DFT results

At the rev-vdW-DF2 level, germanium difluoride (GeF2) (space group P212121) (under biaxial strain of -1.5% in the (100) plane) shows a cell parameter a of 4.713 angstrom, a cell length b of 5.127 angstrom, a cell length c of 7.828 angstrom, a density of 3.884 g/cm3, a mean nearest-neighbour distance of 1.908 angstrom and a shortest F–neighbor distance in the first coordination shell of 1.901 angstrom. In experiments on GeF2 (P212121), a = 4.682, b = 5.158, c = 8.312 Å (diffraction, on the paper's own axes). In experiments on unstrained GeF2 (orthorhombic, P212121), the density is 3.64 g/cm³ (298 K).
At the DFT-PBE level, ZrTiSi2 (space group Pmmm) (at p = 12 GPa) shows a distance from Si to its farthest first-shell neighbor of 2.845 angstrom and a ΔV/V of -8.437 %.